First-principles data

| formula | space group | system | theory | mean atomic volume [A^3/atom] | measured |
|---|---|---|---|---|---|
| Cu1 Ga1 I4 | No. 82 | +0.75% biaxial strain parallel to (001) | PBEsol | 35.8 | unstrained Cu1 Ga1 I4 (I-4): volume = 35.91 Å³/atom (diffraction) |
| Ga2 La1 | No. 191 | +1% biaxial strain parallel to (0001) | revPBE+D3(BJ) | 23.4 | unstrained Ga2 La1 (P6/mmm): volume = 23.71 Å³/atom (diffraction) |
| O6 Pb2 Ti1 Zr1 | No. 160 | - | r2SCAN | 13.5 | - |
| Al1 As2 Ga3 N2 | No. 156 | - | PBE | 17.0 | - |